Calculated properties

Sc3MgO [Cm] / r2SCAN / volume: 19.6 Å3/atom
Ca2FeO4 [I4/mmm] / r²SCAN+U / volume: 11.9 Å3/atom
CsRbHgCl4 [P21/m] / r²SCAN+rVV10 / volume: 32.5 Å3/atom
Rh4PdPt5 [P4/mmm] / r2SCAN / volume: 14.7 Å3/atom
Sc3ZrCu2 [P4mm] / r2SCAN / volume: 19.5 Å3/atom
Mg6AuIn [P4/mmm] / r2SCAN / volume: 20.5 Å3/atom
CaSn2Te4 [Cmcm] / r²SCAN+rVV10 / volume: 32.1 Å3/atom
TlCu2PdBr8 [P2/m] / r²SCAN+rVV10 / volume: 26.8 Å3/atom
Ba2CaRe2N6 [C2/m] / r2SCAN / volume: 18.5 Å3/atom
Cs4Mg3F10 [Cmce] / r2SCAN / volume: 17.9 Å3/atom [measured: volume = 17.97 Å³/atom (293 K, diffraction)]
V6IrAl [Amm2] / r2SCAN / volume: 13.4 Å3/atom
Sr3CaI8 [R-3m] / r²SCAN+rVV10 / volume: 44.2 Å3/atom
AgMnIrCl6 [P-31c] / r²SCAN+U / volume: 22.6 Å3/atom
ZnSnF4 [C2/c] / r2SCAN / volume: 17.1 Å3/atom
SmMo6Se8 [R-3] / r2SCAN / volume: 20.8 Å3/atom
La2ONBr [C2/m] / r2SCAN / volume: 23.1 Å3/atom
Cu3NiBr8 [C2/m] / r²SCAN+U+rVV10 / volume: 24.3 Å3/atom
ordered Sc3PSe1.5S0.5 [C2/m] / r2SCAN / volume: 19.4 Å3/atom
Li2BaPaF8 [I-4] / r2SCAN / volume: 14.3 Å3/atom
BiTiSbO6 [P-31c] / r2SCAN / volume: 13.1 Å3/atom
Y4GeSbTe2 [P2/m] / r²SCAN+rVV10 / volume: 28.4 Å3/atom
CuMnPtO6 [C2/c] / r²SCAN+U / volume: 10.2 Å3/atom
Rb3Sc2TiSe6 [C2/m] / r²SCAN+rVV10 / volume: 26.6 Å3/atom
KICl2 [P21/c] / r²SCAN+rVV10 / volume: 32.1 Å3/atom [measured: volume = 33.47 Å³/atom (diffraction)]
Mn3(P2O7)2 [P-1] / r²SCAN+U / volume: 12.8 Å3/atom
BaPdSn6 [P4/mmm] / r2SCAN / volume: 29.1 Å3/atom
Pr2Cu2O2TeSe [P4mm] / r2SCAN / volume: 19.0 Å3/atom
CsTl2MnCl5 [I4/mcm] / r²SCAN+U+rVV10 / volume: 29.5 Å3/atom
La2CoPtGe4 [Amm2] / r2SCAN / volume: 20.3 Å3/atom
Y12Cu5In [Immm] / r2SCAN / volume: 26.0 Å3/atom
YScMgCo [P4mm] / r2SCAN / volume: 21.8 Å3/atom
wöhlerite (Na2Ca4ZrNbSi4O17F) / r2SCAN / volume: 12.8 Å3/atom [measured: volume = 12.74 Å³/atom (diffraction)]